CsBeScTe$_3$ (No. 63) by r2SCAN => formation energy -1.2 eV/atom
Ca$_2$Ru$_2$Al (No. 64) by r2SCAN => density 4.87 g/cm³, energy above competing phases 92 meV/atom, cohesive energy 4.26 eV/atom, states at Fermi level 0.59 per eV per atom
ZrSn$_2$S$_6$ (No. 162) by HSE06 => calculated least direct gap 1.64 eV
GaN: GaN with 3 Be and 2 H added, and 3 Ga removed, in charge state −1, structure f7695b by our DFT code (PBEsol) => energy from the start -1.43 eV
CsCd (No. 166) by r2SCAN+rVV10 => volume 56 Å³/atom
Dy$_3$Y$_2$Pd$_2$Pb (No. 108), H in an interstitial position ($\mathrm{H_{i}}$) by r2SCAN (remark: 4f moments left out) => binding energy of one added H atom 1.23 eV, volume that one added H atom takes up -0.3 Å³, change of the cell's net moment with one H atom added 0.00 μB
CuAlO$_2$:Mg,Ag ([Mg] = 10^15.7 cm⁻³, [Ag] = 10^16 cm⁻³) grown at 688 °C (anion share 0.2, Cu share 0.9) by VASP (PBEsol with hybrid band edges) (remark: in holes, at the solubility limit) => log10 of the doping limit per cm³ 16.21
Rb4TiO4 (P-1) by r2SCAN => formation energy -2.2 eV/atom
Ag2ZnBr4 (I-4) by r2SCAN => density 4.84 g/cm³, cohesive energy 2.48 eV/atom
CsSc$_5$AlTe$_2$ (No. 123), (001) facet by PBE => work function 1.2 eV
MoS2: monolayer MoS2 with 2 Ni and 1 Re added, and 1 Mo and 1 S removed, structure 5ef1a2 by our DFT code (PBEsol) => energy from the start -0.28 eV
LaOI (No. 129), (001) facet by r2SCAN+D4 => ionization potential 6.8 eV
HO–Si(NH)–O–Si(O)–OCH3 dimers at +2% strain by VASP (PBE, half hole) => N 1s shift -1.56 eV, Si 2p shift of the right atom 1.96 eV
TaVO$_5$ (No. 14) by r2SCAN+rVV10 => volume 16 Å³/atom [experiment: TaVO5 (Pnma): volume 16.19 Å³/atom (diffraction)]
chalcopyrite ZnSiP$_2$, (110) facet by HSE06, with the vacuum from r2SCAN+rVV10 => ionisation energy by HSE06 5.90 eV, electron affinity by HSE06 at the most stable face 3.90 eV
CH$_3$ bound to the −3%-strained (111) surface of silicon by our DFT code (LDA) (remark: counted from the hydrogen-terminated face) => added surface stress 0.131 N/m
LiSi$_2$BO$_6$ (No. 5) by r2SCAN => volume 11 Å³/atom [experiment: LiSi2BO6 (P21): volume 11.12 Å³/atom (diffraction)]
Na$_5$Pb$_2$Cl$_{13}$ (No. 2) by HSE06 => calculated band gap 2.3 eV
GaAlS3 (Cmc21) by HSE06+D3 => calculated least direct gap 3.57 eV, density 3.41 g/cm³, energy above competing phases -4 meV/atom
HfAs$_2$ (No. 62) by r2SCAN => density 9.66 g/cm³, energy above competing phases -29 meV/atom, cohesive energy 4.88 eV/atom, states at Fermi level 0.09 per eV per atom
LaBN2 (R-3c), neutral N vacancy by r2SCAN => change of the net moment by a vacancy 0.00 μB
CaY$_2$Pd$_3$ (No. 2) by r2SCAN => volume 23 Å³/atom
Zr$_2$ReCu (No. 225) by r2SCAN+rVV10 => density 10.25 g/cm³, energy above competing phases 33 meV/atom, cohesive energy 6.25 eV/atom, states at Fermi level 0.69 per eV per atom
Ga2SiO5 (P-1) by PBEsol => magnetic moment 0.0 μB/atom